Calculated properties

r2SCAN predicts that CaCdBe(SO$_4$)F$_4$ in Amm2, No. 38 has a volume per atom of 12.1 Å³/atom.

r2SCAN predicts that YNb$_3$O$_6$ in R-3c, No. 167 has a volume per atom of 12.8 Å³/atom.

PBEsol predicts that Zr$_2$Ni$_3$Ga in P6$_3$/mmc, No. 194 has a volume per atom of 14.1 Å³/atom.

HSE06 gives CuNiF6 in P-1 a volume per atom of 11.2 Å³/atom.

HSE06 predicts that Ca$_2$Hf$_3$O$_8$ in C2/m, No. 12 has a volume per atom of 14.2 Å³/atom.

PBEsol predicts that Y$_6$Zr$_{21}$C$_{26}$ in Fm-3m, No. 225 has a volume per atom of 13.5 Å³/atom.

HSEsol predicts that Mg$_3$CdTe$_4$ in P-4m2, No. 115 has a volume per atom of 33.4 Å³/atom.

PBEsol gives YDS (Y$_2$Si$_2$O$_7$) in C2, No. 5 a volume per atom of 12.3 Å³/atom. In the lab, Y2Si2O7 (C2/m) shows a volume of 12.91 Å³/atom (100 K, diffraction).